Computed values

Compound  Symmetry  System  Theory  Remark  Result  experiment
CrTi2Te4  No. 12  spins up-up-down  BEEF-vdW  -  average DOS within approximately ±0.4 eV of the Fermi level 0.822 states/eV per atom; spin polarization near the Fermi level 6.07 %; maximum spin magnetic moment on a single atom 3.520 Bohr magnetons  -
Ni2Pd4Cu3In3  No. 156  -  AM05  doubtful: the average over energy may be far from the value at the Fermi level itself, and can even change the other way  average DOS within approximately ±0.4 eV of the Fermi level 0.582 states/eV per atom  -
YSe5  No. 63  -  rev-vdW-DF2  -  average DOS within approximately ±0.4 eV of the Fermi level 0.486 states/eV per atom  -
ZnTaNbSb3  No. 24  -  PBEsol  -  average DOS within approximately ±0.4 eV of the Fermi level 0.387 states/eV per atom  -
Zr6GeSb2  No. 189  P-62m order with 50% unlike pairs  r2SCAN  -  average DOS within approximately ±0.4 eV of the Fermi level 0.544 states/eV per atom  -
D88 Mn5Ge3  -  +2.4% biaxial strain in the (0001) plane  r2SCAN  -  average DOS within approximately ±0.4 eV of the Fermi level 0.423 states/eV per atom; spin polarization near the Fermi level -20.97 %; maximum spin magnetic moment on a single atom 3.448 Bohr magnetons  unstrained Mn5Ge3 (hexagonal D8_8 Mn5Si3-type, P63/mcm): ordered moment 2.6 μB (for Mn, magnetometry)
PtPdIr6Si4  No. 6  -  PBEsol  -  average DOS within approximately ±0.4 eV of the Fermi level 0.486 states/eV per atom  -
YInRu2O7  Imma  -  PBEsol  not the ground state  average DOS within approximately ±0.4 eV of the Fermi level 0.652 states/eV per atom; spin polarization near the Fermi level -26.96 %; maximum spin magnetic moment on a single atom 0.779 Bohr magnetons  -
V3Cr4  R-3  +0.5% uniaxial strain along [0001]  SG4  -  average DOS within approximately ±0.4 eV of the Fermi level 0.896 states/eV per atom  -
MnFe11Ir4  Pm-3m  +1.6% biaxial strain in the (001) plane, other dimensions held  OFR2  -  average DOS within approximately ±0.4 eV of the Fermi level 0.805 states/eV per atom; spin polarization near the Fermi level 11.60 %; maximum spin magnetic moment on a single atom 3.032 Bohr magnetons; energy relative to the unstrained structure 8.724 meV per atom; mean in-plane normal stress in the tension-positive convention 7.267 GPa  -
Ti5Al3  I4/mcm  on the lattice of Zr5Al3  GAM  doubtful: the average over energy may be far from the value at the Fermi level itself, and can even change the other way  average DOS within approximately ±0.4 eV of the Fermi level 1.412 states/eV per atom  -
Mn2RuGa  No. 123  at 4 GPa  SCAN  -  average DOS within approximately ±0.4 eV of the Fermi level 0.490 states/eV per atom; maximum spin magnetic moment on a single atom 3.558 Bohr magnetons  -
MgHg2Hf3Ti3Ag3  No. 35  -0.5% uniaxial strain along [010]  HSE06  -  average DOS within approximately ±0.4 eV of the Fermi level 0.363 states/eV per atom  -
Fe3AlSiGe  No. 99  -  AM05  -  average DOS within approximately ±0.4 eV of the Fermi level 0.691 states/eV per atom  -
ordered Sr0.75Ca0.25Ag2  No. 5  at 2 GPa  PBEsol  -  average DOS within approximately ±0.4 eV of the Fermi level 0.384 states/eV per atom  -
Ir2Pd2CoNi3Si4  No. 42  Fmm2 order  PBEsol  -  average DOS within approximately ±0.4 eV of the Fermi level 0.538 states/eV per atom  -